compound, symmetry, case, functional, result, observed
Ac₂Li₆As₃P, No. 8, -, HSE06, Voigt–Reuss–Hill shear modulus 39.95 GPa; Young's modulus E in the Hill approximation 95.61 GPa; energy relative to the composition-weighted average of Li₃AcP₂ and Li₃AcAs₂ in their P3̄m1 forms 2.104 meV/atom; Poisson's ratio ν_H in the Hill approximation 0.197; aggregate compressional wave velocity V_P 4.507 km/s; polycrystalline transverse sound velocity 2.769 km/s, -
beta-TeO₃, -, "Rh-for-Te substitution, substituted fraction x = 1/8", PBEsol, total spin magnetic moment of the cell 3 Bohr magnetons; max. atomic spin moment m_s 1.028 Bohr magnetons, -
Cu₇GaAl₄ intermetallic, No. 2, "neutral Cu vacancy (next to 5 Al, 6 Cu and 1 Ga), 24-atom supercell", LDA, electronic DOS in a window of about ±0.4 eV centered on the Fermi energy 0.236 states/eV per atom, -
hexagonal VB₂, -, "(101̄1) slab, film thickness 15.6 Å", HSE06, calculated band gap E_g 0.00 eV, "bulk VB2 (P6/mmm): band gap = 0 eV (a metal, no gap)"